First-principles data

MnZnO2 (P-4m2)
functional: PBEsol+SOC
electronic density of states near the Fermi level (within about 0.4 eV): 0.187 states/eV per atom
maximum atom-resolved spin moment: 4.330 μ_B
maximum magnitude of the site-projected orbital moment: 0.002 μ_B

ZnSb2 (Pna21)
functional: r2SCAN+rVV10
computed smallest valence-to-conduction band gap at the same k-point: 1.016 eV

Sr2FeWO6 (Fm-3m)
functional: r²SCAN
electronic density of states near the Fermi level (within about 0.2 eV): 0.175 states/eV per atom
spin polarization around the Fermi energy: -100 %
maximum atom-resolved spin moment: 3.772 μ_B
observed: Sr2FeWO6 (P21/c): ordered moment = 3.86 μB (for Fe, 10 K, neutron powder diffraction)

Hf2ZrRh (P4/mmm)
functional: r²SCAN
heat of formation: -0.5 eV atom⁻¹

CdP2Sn chalcopyrite, +4.5% [110]/[001] shear strain
functional: HSE
remark: without LO-TO splitting
highest-frequency Γ mode without LO–TO splitting: 354 cm^-1

FrRbS2Se2 (C2/m, No. 12)
functional: HSE
electronic density of states near the Fermi level (within about 0.4 eV): 0.285 states/eV per atom

CGe3HfSi3 (R3m, No. 160)
functional: MS-PBEl
remark: doubtful: it includes the strain energy of another functional's geometry
heat of formation: 0.0 eV atom⁻¹

BeCdP4Si2 (I-4, No. 82)
functional: GGA-PBEsol
remark: without LO-TO splitting
highest-frequency Γ mode without LO–TO splitting: 528 cm^-1

OSc6 (P-31m, No. 162), uniaxial strain ε = -1.5% along [0001]
functional: r2SCAN-L
average volume per atom: 21 Å^3/atom

As2BaRuTa (I-4m2, No. 119)
functional: GGA-PBEsol
heat of formation: -0.7 eV atom⁻¹

CoGe2NiSi2 (R-3m, No. 166)
functional: GGA-PBEsol
bulk modulus: 153 GPa

Al2CaTe4 (I422, No. 97)
functional: r²SCAN
conduction-band effective mass: 0.30 m_0